DFT results

Bi2Te3-type In2Te3 (R-3m, rhombohedral), (10-14) slab, top layer In, then Te / r2SCAN+rVV10 / tensile surface stress averaged over directions -0.4 N/m
LiGaBr4 (P2_1/c, monoclinic), (13-3) slab, top layer 0.5 Br (out of LiGaBr4), then half a layer of LiGaBr4, LiGaBr3.5 (out of LiGaBr4) and LiGaBr4, from the bulk band edges / HSE06 hybrid DFT / electron affinity 3.22 eV
rhombohedral BiI3, substitutional selenium impurity at the iodine site (Se_I), in equilibrium with the competing phases the host would decompose into / r2SCAN+rVV10 with HSE06 band edges / formation energy with Fermi level in mid gap 0.70 eV
Eu5Pb3 (I4/mcm, tetragonal), (100) slab, top layer Eu, then Pb / r2SCAN meta-GGA / work function 3.24 eV
BaSb2F12 (P-1, triclinic), substitutional sulfur impurity at the fluorine site (S_F), Wyckoff site 2i, x = 0.24, y = 0.4, z = 0.55 / r2SCAN+rVV10 with HSE06 band edges (remark: further charges may be stable) / emission width at 300 K (hole capture at charge -1) 0.73 eV
KLiTe (P4/nmm, tetragonal) / r2SCAN+rVV10 / volume 29.4 Å³ per atom [experiment: volume = 30.12 Å³/atom (diffraction)]
SrCuSeF (P4/nmm, tetragonal), neutral copper vacancy (V_Cu), at the Cu-rich extreme / r2SCAN meta-GGA / defect formation energy 0.03 eV
Tb3Co11B4 (P6/mmm, hexagonal), (10-10) slab, top layer Tb3Co3, then CoB2 and, on the other side, top layer CoB2, then 6 Co / r2SCAN meta-GGA / mean surface energy 2.30 J/m² / mean tensile surface stress averaged over directions 1.8 N/m
InSbTe3 (R3m, rhombohedral) / HSE06 hybrid DFT / calculated layer band gap 0.66 eV
InGaO3 (R-3), interstitial H, in the growth that favours it most / r2SCAN with HSE06 band edges / formation energy with Fermi level in mid gap -0.26 eV
ZrMo2O8 (C2/m, monoclinic), substitutional chlorine impurity at the oxygen site (Cl_O), Wyckoff site 4i, x = 0.39, y = 0, z = 0.63 / r2SCAN+rVV10 with HSE06 band edges / unpaired electrons (charge +1) 0.00 / unpaired electrons (charge 0) 1
Hg2ZnTe3 (Cc), Zn vacancy, in the growth that favours it most / r2SCAN+rVV10 with HSE06 band edges / formation energy with Fermi level at valence band top (charge +2) 1.44 eV / formation energy with Fermi level at valence band top (charge 0) 1.32 eV / formation energy with Fermi level at valence band top (charge -1) 1.33 eV / formation energy with Fermi level at valence band top (charge -2) 1.39 eV
BaGa2Br6 (R3) / r2SCAN+rVV10 / calculated layer band gap 3.88 eV / calculated layer least direct gap 4.03 eV
wurtzite GaN, substitutional manganese impurity at the gallium site neighboring a substitutional carbon impurity at the gallium site (Mn_Ga–C_Ga) / r2SCAN meta-GGA / binding energy (positive if they attract) (C_Ga(+1) + Mn_Ga(+2) → C_Ga–Mn_Ga(+3)) 0.24 eV / binding energy (positive if they attract) (C_Ga(+1) + Mn_Ga(+1) → C_Ga–Mn_Ga(+2)) 0.19 eV / binding energy (positive if they attract) (C_Ga(+1) + Mn_Ga(0) → C_Ga–Mn_Ga(+1)) 0.38 eV / binding energy (positive if they attract) (C_Ga(+1) + Mn_Ga(-1) → C_Ga–Mn_Ga(0)) 0.87 eV
eta-Ta2N3 / r2SCAN meta-GGA / volume 9.9 Å³ per atom
famatinite Cu3SbS4, dilute limit of Se doping / r2SCAN meta-GGA (remark: it replaces S; with a chemical potential of 0.0 eV for the replaced atom) / heat of solution from its element 0.20 eV